DFT results

1. chromite (FeCr₂O₄): r2SCAN+rVV10 volume 10.3 Å³/atom [experiment: volume 10.50 Å³/atom (diffraction)]
2. hcp Y (space group P6₃/mmc): PBEsol net magnetic moment μ 0.00 μB per atom
3. columbite-type NiNb₂O₆: RPBE μ_spin(Ni) 1.57 Bohr magnetons
4. NiAs-type PtSn (space group P63/mmc): PBEsol volume 20.0 Å³/atom [experiment: volume 19.81 Å³/atom (diffraction)]